Simulation summary

C15 MgZn2 (Fd-3m), Ag incorporated on the Zn sublattice (Ag_Zn), 1-in-16 replacement by PET-OMat-S (machine-learned potential) => ΔE_sub -0.2 eV
BiSbSeTe2, neutral vacancy on the Te sublattice (V_Te) (next to 3 Sb) in a sheet, simulation box of 35 atoms by hybrid DFT (HSE06) (remark: doubtful) => valence band maximum below the vacuum level 4.9 eV
WSSe (Cm), atomically thin sheet, 2 layers thick by r2SCAN+D3(BJ) (remark: doubtful) => conduction band minimum below the vacuum level 3.9 eV
HfZrS3Te (P3m1), neutral vacancy on the Zr sublattice (V_Zr), vs. pure elements, 24 atoms/cell by SevenNet-l3i5 (machine-learned potential) (remark: doubtful: it includes the strain energy of another functional's geometry) => formation energy E_f 4.3 eV
Sn2GeSeTe2 (P3m1), (11-20) surface, 4.3 Å film by hybrid DFT (HSE06) => conduction band minimum below the vacuum level 3.7 eV
ZrO2 (P4_2/nmc), Sb incorporated on the Zr sublattice (Sb_Zr), 1-in-8 replacement by PET-OMat-S+D3(BJ) (machine-learned potential) => ΔE_sub 7.2 eV
SnSiO4 (C222_1), (110) surface plane, film 15.3 angstroms in thickness by PBE0@PBE => calculated direct gap Eg,dir 5.336 eV
HfZrSi2O8 (I-4m2), neutral vacancy on the Si sublattice (V_Si) (site 2 of 2), vs. pure elements, 36 atoms/cell by DFT-PBE => formation energy E_f 14.7 eV
Ge3Si3N8 (P-6), S incorporated on the N sublattice (S_N) (next to 3 Ge), 1-in-16 replacement by WC => calculated largest energy gap near the Fermi level 1.936 eV, calculated energy gap between occupied and unoccupied states 0.000 eV
delta-WN (P-6m2), (11-20) surface, 14.3 Å film by DFT (r2SCAN) => E_vac − EF 4.5 eV [experiment: WN (phase not stated): work function 5 eV]
LiGaTe2, (11-20) film, about 11 Å thick (on the ordered crystal's own axes) by HSEsol => calculated bandgap energy 1.4 eV
HfTaSi (Fmmm) by MACE-MPA-0 (machine-learned potential) => bulk modulus 179 GPa
defect chalcopyrite ZnGa2Te4 (I-4), Pb incorporated on the Ga sublattice (Pb_Ga) (site 1 of 2), 1-in-10 replacement by DFT-PBE => unit-cell parameter a 6.129 Å, cell length c 12.08 Å, mean dopant–neighbour distance over the 4 closest atoms 3.009 Å, volumetric strain based on volume per atom 2.547 %
GaBSb2 (P3m1) by DFT-PBEsol => volume per atom 23 A^3/atom
InGaAs2 (Amm2) by revTPSS (remark: doubtful: it includes the strain energy of another functional's geometry) => formation energy -0.2 eV atom⁻¹
TiCoSi (Pnma), (001) surface, 13.8 Å film by DFT-PBE => nearest-neighbor distance averaged over all atoms 2.375 Å, slab thickness between the outermost nuclei 12.48 Å, smallest interatomic separation 2.245 Å
FePTe3 (C2/m) by DFT-PBEsol => calculated bandgap energy 0.0 eV
TiCrC2 (R-3m), (10-10) surface, 4.3 Å film by DFT (r2SCAN) (remark: doubtful) => E_vac − EF 4.2 eV
Pt3PdSi4 (Pm), Ni incorporated on the Pt sublattice (Ni_Pt) (site 2 of 3), 1-in-12 replacement by DFT (r2SCAN) (remark: doubtful: it includes the strain energy of another functional's geometry) => ΔE_sub 0.5 eV
TiTaAl6 (P4/mmm), neutral vacancy on the Ti sublattice (V_Ti), vs. pure elements, 32 atoms/cell by DFT-PBEsol (remark: doubtful: it includes the strain energy of another functional's geometry) => formation energy E_f 2.7 eV
IrCo2 (P-3m1), Ni incorporated on the Ir sublattice (Ni_Ir), 12.5% Ni doping, -0.8% biaxial strain in the (0001) plane by DFT (LDA) => density of electronic states g(E) within roughly 0.4 eV on either side of the Fermi level 1.163 states/eV per atom, spin polarisation of the electronic states near the Fermi level -14.69 %, net spin magnetic moment per cell 25.39 μ_B, highest spin magnetic moment among all atomic sites 1.596 μ_B
TaPbS2 (P63/mmc), (11-20) surface, 6.8 Å film by DFT-PBE => E_vac − EF 4.1 eV
Bi2Te2Se (R-3m), sheet, 2 layers by r2SCAN+D3(BJ) => valence band maximum below the vacuum level 5.2 eV
Hf3Se5Te (R3), sheet, 1 layer by DFT (LDA) (remark: doubtful: the gap is so narrow that the bands may be inverted) => electron effective mass 0.29 m_0
In2GaB3N3P3 (P31m), neutral P interstitial, 36-atom cell by vdW-DF-C09 (remark: doubtful) => net spin magnetic moment per cell 0.383 μ_B, highest spin magnetic moment among all atomic sites 0.143 μ_B
Be3CS (P3m1), Cl incorporated on the S sublattice (Cl_S), ε_biaxial = -1.2%, strain plane (0001) in the ordered-cell basis, Cl doping level 25% by PBE+D3(BJ) => unit-cell parameter a 3.085 Å, cell length c 6.694 Å, mean dopant–neighbour distance over the 3 closest atoms 2.172 Å, volumetric strain based on volume per atom 12.24 %
WMoSe3Te (P3m1), neutral Se-on-Mo antisite, 24-atom cell, from the pure elements by revPBE (remark: doubtful: it includes the strain energy of another functional's geometry) => formation energy E_f 5.0 eV
Pt2Mo-type VNi2 (Immm) by DFT-PBEsol => unit-cell parameter a 2.498 Å, unit-cell parameter b 3.517 Å, cell length c 7.508 Å, ρ 8.476 g cm⁻³, nearest-neighbor distance averaged over all atoms 2.488 Å, smallest interatomic separation 2.485 Å [experiment: a = 2.559, b = 3.549, c = 7.641 Å (diffraction, on the paper's own axes)]
Sn2S3Se (Cm), atomically thin sheet, 1 layer thick by r2SCAN+D3(BJ)-ATM => energy of cleavage 0.2 J m⁻²
NbMnGe (P-62m) by DFT (r2SCAN) (remark: doubtful: it includes the strain energy of another functional's geometry) => formation energy -0.3 eV atom⁻¹
HfZrAl6 (I4mm), (100) surface plane, film 4.0 angstroms in thickness by DFT-PBE => density of electronic states g(E) within roughly 0.2 eV on either side of the Fermi level 0.638 states/eV per atom
IrAg (P-6m2) by PET-OMat-S (machine-learned potential) => volume per atom 16 A^3/atom